Q: What does rev-vdW-DF2 give for SrIr3Ga2 in P6/mmm?
A: The shear modulus (Hill average) is 75.26 GPa, the Young's modulus (Hill average) is 194.9 GPa, the elastic constant C11 is 242.4 GPa, the elastic constant C12 is 90.07 GPa, the elastic constant C13 is 122.0 GPa and the elastic constant C33 is 287.0 GPa.

Measurements on ZrAl3 (I4/mmm) find a Young's modulus of 200 GPa (295 K, Berkovich nanoindentation) and a Poisson's ratio of 0.19 (single crystal).
Task: estimate the PET-OMAD-S (machine-learned potential) result for L12 ZrAl3.
Answer: shear modulus (Hill average) 58.13 GPa, Young's modulus (Hill average) 145.0 GPa, elastic constant C11 154.5 GPa, elastic constant C12 65.89 GPa, elastic constant C44 69.73 GPa and Poisson's ratio (Hill average) 0.247

Q: What does GLLB-SC give for GeSi2 in P3m1 (uniaxially strained by +1.2% along [0001])?
A: The calculated smallest direct gap is 1.786 eV.

Task: estimate the PBEsol+DMFT result for V3GeS8 in Immm.
Answer: largest lasting moment of a d shell in the paramagnet 1.091 μB, largest instantaneous moment of a d shell 1.987 μB and mass enhancement of the quasiparticles 2.021

Q: What does PBEsol give for SrHfSb in I4/mmm?
A: The bulk modulus is 47 GPa.

Q: What does HSE06 give for Ba2Ca2BiTe2Br in I4/mmm?
A: The energy of formation is -1.69 eV per atom.

Experimentally, unstrained MoP (P-6m2) has a highest zone-centre phonon of 409 cm⁻¹ (single crystal, Raman at room temperature).
Task: estimate the optB88-vdW result for hexagonal MoP (shear strain of +3.6% between the [11-20] and [0001] directions) (remark: without LO-TO splitting).
Answer: top optical phonon 417 cm⁻¹

Q: What does HISS give for ScPt2Zn3 in P6/mmm (+1% equibiaxial strain in (0001), other strain components zero)?
A: The calculated band gap is 0.00 eV.